Task: estimate the GGA-PBEsol result for Ba3Co2O6 (I4/mmm).
Answer: formation energy -1.95 eV/atom

Q: What does r2SCAN+D3(BJ) give for C16H11ClO (P1) (under biaxial strain of -1% in the (001) plane)?
A: The hole mass (harmonic mean over directions) is 2.481 m_e, the energy relative to the unstrained cell is 0.103 meV/atom and the mean in-plane stress, positive in tension is -0.194 GPa.

Q: What does r2SCAN+SOC give for Ni3Cu3Ga2 (Pmmm) (under biaxial strain of +3% in the (010) plane)?
A: The density of states within about 0.2 eV of the Fermi level is 0.303 states/eV per atom.

Task: estimate the GGA-PBEsol result for La4Rh2Cu3Au (Cm) (under biaxial strain of +2% in the (001) plane).
Answer: density of states within about 0.2 eV of the Fermi level 0.633 states/eV per atom, energy relative to the unstrained cell 4.043 meV/atom and mean in-plane stress, positive in tension 1.505 GPa

In experiments on C10H14N4NiO10 (P-1), a = 6.289, b = 8.31, c = 8.462 Å (296 K, X-ray diffraction, on the paper's own axes).
Task: estimate the rVV10 result for C10H14N4NiO10 (P-1) (under 6 GPa).
Answer: lattice constant a 6.378 Å, lattice constant b 6.179 Å, lattice constant c 8.255 Å, density 2.257 g/cm³, mean distance to the nearest neighbour 1.161 Å and shortest distance from C to its first shell of neighbours 1.082 Å

Q: What does PET-OMat-S (machine-learned potential) give for Gd2S2Te (P-3m1)?
A: The elastic constant C44 is 30.49 GPa, the Poisson's ratio (Hill average) is 0.331, the longitudinal speed of sound in a polycrystal is 3.705 km/s, the transverse speed of sound in a polycrystal is 1.863 km/s and the elastic Debye temperature is 206.1 K.

Q: What does r²SCAN give for HgMg3Se2Te2 (R3m)?
A: The formation energy is -0.99 eV/atom.

Q: What does HISS give for Ti2Se3 (R-3m) (+2% uniaxial strain along [11-20])?
A: The density of states within about 0.2 eV of the Fermi level is 0.401 states/eV per atom.

Task: estimate the WC result for Ni2GeSi (Pmc21) (under uniaxial strain of +1.6% in the [100] direction) (remark: doubtful: the k-mesh, or the interpolation on it, may be too coarse).
Answer: density of states within about 0.2 eV of the Fermi level 0.282 states/eV per atom

Q: What does HSE give for Cs2CdClI3 (Immm)?
A: The theoretical smallest direct gap is 3.113 eV.

Q: What does GGA-PBEsol give for AgMnTe2 (R3m) (remark: not the ground state)?
A: The density of states within about 0.2 eV of the Fermi level is 0.518 states/eV per atom, the mean Fermi velocity is 3.923 10⁵ m/s, the largest spin moment on one atom is 3.713 μB and the orbital moment of the most magnetic element is 0.060 μB.

Q: What does r2SCAN+rVV10 give for Pd3Nb2S8 (P-3m1)?
A: The volume is 23.9 Å³/atom.

Q: What does PBEsol+DMFT give for CaOsFeO6 (P-31m) (keeping the BaOsFeO6 lattice)?
A: The largest lasting moment of a d shell in the paramagnet is 3.033 μB and the largest instantaneous moment of a d shell is 3.266 μB.

Q: What does r²SCAN give for Nb2WSi3C6 (P3m1) (strained +6.75% in shear between [11-20] and [0001]) (remark: doubtful: the average over energy may be far from the value at the Fermi level itself, and can even change the other way)?
A: The density of states within about 0.4 eV of the Fermi level is 0.356 states/eV per atom.

Task: estimate the r²SCAN result for BaRhO6Br (P312) (keeping the BaRhO6I lattice) (remark: doubtful: two programs disagree under PBEsol).
Answer: theoretical band gap 0.70 eV

Q: What does MACE-MPA-0 (machine-learned potential) give for ZrV2S4 (Cm)?
A: The bulk modulus is 74 GPa.